Calculated properties

ZrFeRhGa (F-43m), at 9 GPa by DFT (LDA) → density of states within about 0.2 eV of the Fermi level 0.159 states/eV per atom, mean Fermi velocity 3.016 10⁵ m/s
VZrCN (I41md, tetragonal) by optB88-vdW (remark: doubtful: it includes the strain energy of another functional's geometry) → energy of formation -1.06 eV/atom
Al4N3P (P3m1, trigonal) by PET-OMat-S (machine-learned potential) → volume 12.6 Å³/atom
Mn4Pd4Ge (I4/mmm), on the lattice of Ag4Pd4Ge by hybrid DFT (HSE06) → computed band gap 0.00 eV
Ga5P2As3 (I-4m2) by DFT (r2SCAN) → bulk modulus 79 GPa
In2AlP3 (Cm, monoclinic) by DFT (LDA) → energy of formation -0.07 eV/atom
LiMg2AlO4 (I-42m, tetragonal) by DFT (r2SCAN) (remark: doubtful) → hole mass (harmonic mean over directions) 3.674 m_e
Ca2SbI (R-3m, rhombohedral) by DFT (LDA) → volume 31.7 Å³/atom
VN2S6 (R3), +0.75% biaxial strain in the (0001) plane by r2SCAN+D3(BJ) → density of states within about 0.2 eV of the Fermi level 0.382 states/eV per atom, energy relative to the unstrained cell 0.911 meV/atom, mean in-plane stress, positive in tension 1.155 GPa
Ca4CdCuO6 (C2/m) by DFT (PBEsol) → energy of formation -2.19 eV/atom
Cu2ZnSiS4 (Pmn21), at 10 GPa by DFT (PBEsol) (remark: without LO-TO splitting) → top optical phonon 568 cm-1
Ga7P3As3Sb (R3m, rhombohedral) by DFT (r2SCAN) → lowest optical phonon at the zone centre (negative if imaginary) 35.92 cm⁻¹
W2STeSe2 (Cm, monoclinic) by r2SCAN+rVV10 → density 8.934 g/cm³, mean distance to the nearest neighbour 2.523 Å, lattice constant a 27.21 Å, lattice constant b 3.324 Å, lattice constant c 5.743 Å, β of the conventional cell 101.2 °
LuInW2O8 (P-3m1, trigonal) by hybrid DFT (HSE06) → energy of formation -2.34 eV/atom
Mg4Pt3AuGa2 (C2, monoclinic), (001)-plane biaxial strain: +3% by DFT (r2SCAN) → volume 18.3 Å³/atom
Na2Be2SbAs (P-6m2, hexagonal), 1/1 SL by DFT (PBEsol) → volume 20.6 Å³/atom
NaLiBe2P2 (P-3m1, trigonal) by DFT (r2SCAN) → elastic constant C13 11.46 GPa, elastic constant C33 61.23 GPa, elastic constant C44 24.15 GPa, Poisson's ratio (Hill average) 0.188, longitudinal speed of sound in a polycrystal 7.677 km/s, transverse speed of sound in a polycrystal 4.759 km/s
ScAlN2 (P4/mmm), at 4 GPa by DD-PBE0 → computed band gap 1.34 eV
monoclinic wolframite scandium niobate, using the InNbO4 cell parameters by DFT (LDA) → computed smallest direct gap 3.579 eV; vs measured: unstrained ScNbO4 (monoclinic wolframite-type, P2/c): band gap 4.8 eV (powder, UV-vis diffuse reflectance)
In2Al2N3As (Cmm2, orthorhombic), under 3 GPa by DFT (r2SCAN) (remark: without LO-TO splitting) → top optical phonon 636 cm-1
BeZn3O4 (I-42m) by SevenNet-0 (machine-learned potential) (remark: without LO-TO splitting) → top optical phonon 636 cm-1
YCo2Si2 (I4/mmm, tetragonal) by DFT (r2SCAN) → phonon-limited resistivity at 300 K 12.1 μΩ cm
half-Heusler NbIrSn, under biaxial strain of +1.6% in the (001) plane, other dimensions fixed by MACE-MPA-0 (machine-learned potential) → energy relative to the unstrained cell 11.13 meV/atom, mean in-plane stress, positive in tension 5.258 GPa
Ni2CuAl (P4/mmm, tetragonal) by r2SCAN+rVV10 → resistivity times mean free path, ρλ (in the basal plane) 23.70 10⁻¹⁶ Ω m², resistivity times mean free path, ρλ (along c) 12.74 10⁻¹⁶ Ω m²